Q: What does DFT-HSE06 give for BiMnNa (space group P4/nmm)?
A: The electron effective mass m* is 0.12 mₑ.

Q: What does DFT-r2SCAN give for BeNa2GeSb2 (space group P3m1)?
A: The mh* (harmonic average over directions) is 0.517 mₑ and the median energy of optical excitations is 3.188 eV.

Q: What does rigid-ion Morse (force field) give for triclinic CaGe2O5 (biaxial ε∥ = -2.25%, (001) plane) (remark: doubtful)?
A: The mean atomic volume is 11.5 Å³ per atom.
Experimentally, unstrained CaGe2O5 (P-1) has a volume of 11.35 Å³/atom (diffraction).

Task: estimate the DFT-r2SCAN result for zinc telluride (space group P63mc) (biaxial ε∥ = +1%, (0001) plane).
Answer: elastic strain energy 1.707 meV per atom and ⟨σ∥⟩ (tension positive) 1.006 GPa

Task: estimate the DFT-HSE06 result for SnPdCu4 (space group C2).
Answer: lowest zone-centre optic mode frequency (negative when imaginary) 81.92 1/cm

Q: What does DFT-r2SCAN give for Al2GaPdIr2Ti3 (space group Amm2)?
A: The a is 3.028 Å, the unit cell dimension b is 12.47 Å, the lattice parameter c is 7.259 Å, the density is 9.185 g cm⁻³ and the average nearest-neighbor distance ⟨dNN⟩ is 2.597 Å.

Q: What does r2SCAN-L give for Ge3Si4C3 (space group Cm) (+1% biaxial strain in the (100) plane)?
A: The calculated band gap Eg is 0.00 eV.

Task: estimate the DFT-PBEsol result for PtCoMnHf (space group Pmmm) ((001) biaxial strain, ε∥ = +1%, ε⊥ = 0).
Answer: magnetic moment per atom 0.95 μ_B/atom